DFT results

LAK predicts that HfZrTi2Si8 (Pm) (-0.8% biaxial strain parallel to (100)) has a density of states within about 0.4 eV of the Fermi level of 0.257 states/eV per atom.
HSE06 gives ZrTi3Co2Ni2Ge4 (Pm) (P = 3 GPa) a density of states within about 0.4 eV of the Fermi level of 0.440 states/eV per atom.
r2SCAN predicts that Au9In4 (P-43m) has a density of states within about 0.4 eV of the Fermi level of 0.206 states/eV per atom.
OFR2 predicts that Ni2O3 (Ia-3) has a density of states within about 0.4 eV of the Fermi level of 0.465 states/eV per atom, a spin polarisation near the Fermi level of 39.87 % and a largest spin moment on one atom of 0.831 μB.
rev-vdW-DF2 predicts that C3H6N10Te3 (P1) (P = 2 GPa) has a density of states within about 0.4 eV of the Fermi level of 0.144 states/eV per atom.
PBEsol gives TaW2Mo5 (P42/mmc) a density of states within about 0.4 eV of the Fermi level of 0.491 states/eV per atom and an energy relative to the I4/mmm order of 0.885 meV/atom.
r2SCAN predicts that Pb2Sn3HgTe6 (C2/m) (-0.8% uniaxial strain along [010]) has a density of states within about 0.4 eV of the Fermi level of 0.288 states/eV per atom and a uniaxial stress, positive in tension of -0.397 GPa.
Measurements on unstrained MnCoGe (Pnma) find an ordered moment of 3.54 μB (for Mn, 1.2 K, neutron powder diffraction). PBEsol predicts that orthorhombic MnCoGe (sheared by +1.12% between the [100] and [001] axes) has a density of states within about 0.4 eV of the Fermi level of 0.618 states/eV per atom, a spin polarisation near the Fermi level of -31.72 %, a largest spin moment on one atom of 2.974 μB, an energy relative to the unstrained cell of 0.331 meV/atom and a shear stress of 0.754 GPa.
r2SCAN predicts that Mg3IrO6 (R-3) (+2% biaxial strain parallel to (0001)) has a density of states within about 0.4 eV of the Fermi level of 0.626 states/eV per atom, an energy relative to the unstrained cell of 6.106 meV/atom and a mean in-plane stress, positive in tension of 4.686 GPa.
HSE06 gives Ti3TaC3 (Cmcm) a density of states within about 0.4 eV of the Fermi level of 0.278 states/eV per atom.
rev-vdW-DF2 predicts that C10H6As4O4 (Fmmm) (-2.4% biaxial strain in the (001) plane) has a density of states within about 0.4 eV of the Fermi level of 0.065 states/eV per atom.
LDA gives NbP6O12 (R-3) a density of states within about 0.4 eV of the Fermi level of 0.273 states/eV per atom.
HISS predicts that Ti8NiZn3 (P4/mmm) has a density of states within about 0.4 eV of the Fermi level of 0.509 states/eV per atom.
PBEsol gives SnSTe (F-43m) a density of states within about 0.4 eV of the Fermi level of 0.353 states/eV per atom, a shear modulus (Hill average) of 7.68 GPa, a Young's modulus (Hill average) of 21.46 GPa, an elastic constant C11 of 46.97 GPa, an elastic constant C12 of 29.12 GPa and an elastic constant C44 of 6.94 GPa.
HSE06 gives Sc4BiSe3 (P2/c) a density of states within about 0.4 eV of the Fermi level of 0.444 states/eV per atom.
r2SCAN gives Ru2Ni6Si3Ge (Pm) a density of states within about 0.4 eV of the Fermi level of 0.578 states/eV per atom.
mTASK gives Sn3SSe3Te2 (P3m1) (ordered, space group P3m1, 25% unlike pairs) a density of states within about 0.4 eV of the Fermi level of 0.159 states/eV per atom.
HSE06 gives Sc3CoRh2Pt6 (C2/m) (-3.6% biaxial strain in the (001) plane, other dimensions held) a density of states within about 0.4 eV of the Fermi level of 0.384 states/eV per atom, a spin polarisation near the Fermi level of 3.44 %, a largest spin moment on one atom of 2.418 μB, an energy relative to the unstrained cell of 68.56 meV/atom and a mean in-plane stress, positive in tension of -22.24 GPa.
r2SCAN predicts that HfZrTi6N8 (Fmmm) has a density of states within about 0.4 eV of the Fermi level of 0.395 states/eV per atom.
rev-vdW-DF2 gives Nb2Mo2S5Se3 (P3m1) (P = 3 GPa) a density of states within about 0.4 eV of the Fermi level of 0.497 states/eV per atom.
In the lab, VPt3 (phase not stated) shows an ordered moment of 1 μB (for V, 1.7 K, atomically ordered). PBEsol gives D022 VPt3 (AFM, alternating (110) planes) a density of states within about 0.4 eV of the Fermi level of 0.941 states/eV per atom, a largest spin moment on one atom of 0.672 μB and an energy relative to the ferromagnetic start of -5.86 meV per V atom.
BEEF-vdW predicts that Pd6MnNiS8 (P2/m) (+1% uniaxial strain along [100]) has a density of states within about 0.4 eV of the Fermi level of 0.294 states/eV per atom, a spin polarisation near the Fermi level of -20.68 % and a largest spin moment on one atom of 3.722 μB.
PBEsol predicts that CuAg3V4O12 (Immm) (+1.5% biaxial strain in the (001) plane) (remark: doubtful: the average over energy may be far from the value at the Fermi level itself, and can even change the other way) has a density of states within about 0.4 eV of the Fermi level of 0.400 states/eV per atom.
SOGGA11 gives V2Nb2S5Se3 (Pm) (no spin) a density of states within about 0.4 eV of the Fermi level of 0.618 states/eV per atom.
PBEsol gives ScRhCoSi2 (C2) a density of states within about 0.4 eV of the Fermi level of 0.513 states/eV per atom.
In experiments on BaMn2Ge2 (I4/mmm), the ordered moment is 3.66 μB (for Mn, 2 K, neutron powder diffraction). PBEsol gives BaMn2Ge2 (I4/mmm) (AFM, alternating (001) planes) a density of states within about 0.4 eV of the Fermi level of 0.614 states/eV per atom, a largest spin moment on one atom of 2.207 μB and an energy relative to the ferromagnetic start of -13.06 meV per Mn atom.
LDA (VWN) gives CrAu2 (I4/mmm) (+1.2% uniaxial strain along [001]) a density of states within about 0.4 eV of the Fermi level of 0.727 states/eV per atom and a largest spin moment on one atom of 3.276 μB.
LDA gives IrRhNi4Al6 (I4mm) a density of states within about 0.4 eV of the Fermi level of 0.448 states/eV per atom.
r2SCAN+SOC gives RhSn2 (Cmce) (remark: doubtful: the average over energy may be far from the value at the Fermi level itself, and can even change the other way) a density of states within about 0.4 eV of the Fermi level of 0.354 states/eV per atom.
rev-vdW-DF2 predicts that ordered Ge0.875Si0.125C (R3m) (P = 0.5 GPa) has a density of states within about 0.4 eV of the Fermi level of 0.163 states/eV per atom.
PBEsol gives TaCoSi (Pnma) a density of states within about 0.4 eV of the Fermi level of 0.463 states/eV per atom.
r2SCAN gives Ta2MnSe4 (C2/m) (↑↑↓ spin order) a density of states within about 0.4 eV of the Fermi level of 0.284 states/eV per atom, a spin polarisation near the Fermi level of 4.63 %, a largest spin moment on one atom of 4.294 μB and an energy relative to the parallel start of -19.32 meV per Mn atom.